According to DFT-LDA, NbRh$_{2}$ (space group P6$_{3}$/mmc, No. 194) has an atomic volume of 15 Å³/atom.
At the HISS level, NiPd$_{2}$Zn (space group Fm-3m, No. 225) (same cell size and shape as NiAu$_{2}$Zn) shows a computed VBM–CBM gap of 0.0 eV.
At the HSE12s level, FeB-type HfSi (ε$_{biax}$ = +1.5% in the (100) plane, all other strains zero) shows a DOS within ~0.2 eV of E$_{F}$ of 0.183 states/eV per atom, an elastic strain energy of 8.911 meV per atom and a ⟨σ$_{∥}$⟩ (tension positive) of 5.376 GPa.
According to HSE12s, ZrSSe (space group P3m1, No. 156) has a computed VBM–CBM gap of 1.3 eV. Measurements on ZrSSe (alloy, P-3m1) find a band gap of 1.32 eV (optical absorption).